compound & symmetry & case & functional & remark & result & experimental value \\
\hline
orthorhombic ordered Hf$_{0.75}$Zr$_{0.25}$O$_{2}$ & Pmm2 & -1.6% biaxial strain in the (100) plane & DFT (PBEsol) & - & lattice constant a 3.607 Å; lattice constant b 7.007 Å; lattice constant c 5.060 Å; density 9.800 g/cm³; mean distance to the nearest neighbour 2.061 Å; shortest distance from O to its first shell of neighbours 2.048 Å & - \\
CdZn2HgSe2Te2 & Cmm2 & +2.25% shear strain between [010] and [100] & DFT (r2SCAN) & - & energy relative to the unstrained cell 0.581 meV/atom; shear stress 0.286 GPa & - \\
monoclinic AuAsP$_{2}$O$_{7}$ & C2 & on the lattice of AuSbP2O7 & DFT (PBEsol) & - & mean electron mass 1.19 electron masses & - \\
hexagonal SnS & P6$_{3}$mc & - & rev-vdW-DF2 & without LO-TO splitting & top optical phonon 260 cm⁻¹ & - \\
monoclinic Li$_{5}$NiF$_{8}$ & C2/m & - & PBE+U & - & largest spin moment on one atom 2.320 μB & - \\
cubic Pb$_{2}$SnTiO$_{6}$ & Fm-3m & - & SevenNet-0 (machine-learned potential) & - & volume 13.3 Å³ per atom & - \\
orthorhombic MnB$_{3}$O$_{6}$ & Ibam & - & DFT (r2SCAN) & - & net moment 0.40 μB per atom & - \\
trigonal TiSi$_{3}$O$_{8}$ & P3m1 & +2.4% uniaxial strain along [1-100] & DFT (PBEsol) & - & lattice constant a 5.464 Å; lattice constant c 8.924 Å; density 1.905 g/cm³; mean distance to the nearest neighbour 1.633 Å; shortest distance from Ti to its first shell of neighbours 1.770 Å; longest distance from Ti to its first shell of neighbours 1.809 Å & - \\
tetragonal ZnCdAl & P4mm & -2% uniaxial strain along [110] & PET-OMat-S (machine-learned potential) & - & energy relative to the unstrained cell 1.292 meV/atom; uniaxial stress, positive in tension -1.130 GPa & - \\
monoclinic Zr$_{3}$MoC$_{4}$ & C2/m & +4.5% uniaxial strain along [001], other dimensions held & DFT (PBEsol) & - & mean distance to the nearest neighbour 2.282 Å; shortest distance from C to its first shell of neighbours 2.244 Å; longest distance from C to its first shell of neighbours 2.429 Å & - \\
Mg4CdO5 & I4/mmm & on the lattice of Mg4ZnO5 & DFT (PBEsol) & - & hole mass (harmonic mean over directions) 0.572 m_e & - \\
orthorhombic MgSb$_{2}$O$_{6}$ & Cmmm & - & PBEsol+D3(BJ) & doubtful: it includes the strain energy of another functional's geometry & energy relative to the P42/mnm order 70.20 meV/atom & - \\
triclinic Ga$_{4}$PAsSb$_{2}$ & P1 & P1 order with 58% unlike pairs & SevenNet-l3i5 (machine-learned potential) & - & energy of formation -0.23 eV per atom & - \\
Fe3CoNi2 & Pmmm & - & DFT (PBEsol) & - & net moment 1.77 μB per atom & - \\
TiAl2 & Cmmm & -2.4% biaxial strain in the (001) plane & DFT (PBEsol) & - & density of states within about 0.2 eV of the Fermi level 0.411 states/eV per atom; energy relative to the unstrained cell 13.48 meV/atom; mean in-plane stress, positive in tension -5.929 GPa & - \\
hexagonal diamond Si & P6$_{3}$/mmc & +3.6% biaxial strain in the (0001) plane & DFT (PBEsol) & without LO-TO splitting & top optical phonon 486 cm⁻¹ & unstrained Si (4-layer polytype, P63/mmc): highest zone-centre phonon = 516 cm⁻¹ (powder, Raman at room temperature) \\
PdTa$_{2}$S$_{4}$Se$_{2}$ & - & 2D sheet & DFT (PBE) & - & lattice constant a 3.310 Å; lattice constant b 18.68 Å; mean distance to the nearest neighbour 2.450 Å; height between the outermost atoms 3.645 Å & - \\
2H-WTe2 & P63/mmc & - & rev-vdW-DF2 & - & density 9.539 g/cm³; mean distance to the nearest neighbour 2.737 Å; lattice constant a 3.536 Å; lattice constant c 14.12 Å; mean distance from the Te site to its 3 nearest neighbours 2.737 Å & WTe2 (Pmn21): density = 9.4 g/cm³ \\
tetragonal Al$_{6}$P$_{5}$As & P-4m2 & on the lattice of Ga6P5As & DFT (PBEsol) & - & mean distance to the nearest neighbour 2.364 Å; mean distance from the Al site to its 4 nearest neighbours 2.369 Å & - \\
hexagonal ordered WSe$_{0.5}$Te$_{1.5}$ & P-6m2 & P3m1 order with 15% unlike pairs & PBE+D3(BJ) & - & hole mass (harmonic mean over directions) 0.560 m_e; energy relative to the P3m1 order with 20% unlike pairs 1.639 meV/atom; shear modulus (Hill average) 43.08 GPa; Young's modulus (Hill average) 101.0 GPa; highest zone-centre vibration of the computed cell 287.1 cm⁻¹; Poisson's ratio (Hill average) 0.173 & - \\
TiN & F-43m & - & PET-OMat-S (machine-learned potential) & - & energy of formation -1.49 eV per atom & TiN (Fm-3m): formation enthalpy = -338.1 kJ/mol (298 K) \\
monoclinic InAl$_{3}$NAs$_{3}$ & Cm & +1% biaxial strain in the (001) plane & GFN1-xTB (tight binding) & - & volume 19.6 Å³ per atom & - \\
tetragonal ordered Mg$_{0.8}$Zn$_{0.2}$O & I4/m & - & MACE-MPA-0 (machine-learned potential) & - & lowest optical phonon at the zone centre (negative if imaginary) 179.3 cm⁻¹ & - \\
Ga2Al4AsPSb4 & P3m1 & - & PBE0@PBE & - & computed band gap 1.31 eV & - \\
tetragonal KCr$_{4}$O$_{8}$ & I4/m & - & PBE+U & - & volume 11.4 Å³ per atom & - \\
monoclinic HfPtS$_{4}$ & P2/m & - & PBE+D3(BJ) & - & mean distance from the S site to its 3 nearest neighbours 2.482 Å & - \\
monoclinic ordered AlP$_{0.5}$As$_{0.5}$ & Cm & at 3 GPa & GFN1-xTB (tight binding) & - & volume 20.6 Å³ per atom & - \\
γ-InSe & R3m & -1% uniaxial strain along [0001] & DFT-LDA & without LO-TO splitting & top optical phonon 230 cm⁻¹ & unstrained InSe (γ (3R), R3m): highest zone-centre phonon = 225 cm⁻¹ (single crystal, A1 nonpolar mode, Raman scattering) \\
cubic CaFeNbO$_6$Sr & F$\bar{4}$3m, #216 & - & DFT (PBE) & not the ground state; doubtful & net moment 0.49 μB per atom & - \\
orthorhombic W$_{2}$MoSi$_{6}$ & C222 & - & DFT (PBEsol) & - & lattice constant a 4.576 Å; lattice constant b 7.934 Å; lattice constant c 6.593 Å; density 8.771 g/cm³; mean distance to the nearest neighbour 2.556 Å; shortest distance from Si to its first shell of neighbours 2.550 Å & - \\
cubic Li$_{2}$PdIn & F-43m & - & DFT (r2SCAN) & - & density of states within about 0.2 eV of the Fermi level 0.357 states/eV per atom; mean Fermi velocity 9.257 10⁵ m/s & - \\
Ca2O6SSe & Pmn2_1 & +3.6% biaxial strain in (001), no Poisson relaxation & PET-OMat-S+D3(BJ) (machine-learned potential) & - & energy relative to the unstrained cell 13.58 meV/atom; mean in-plane stress, positive in tension 3.933 GPa & - \\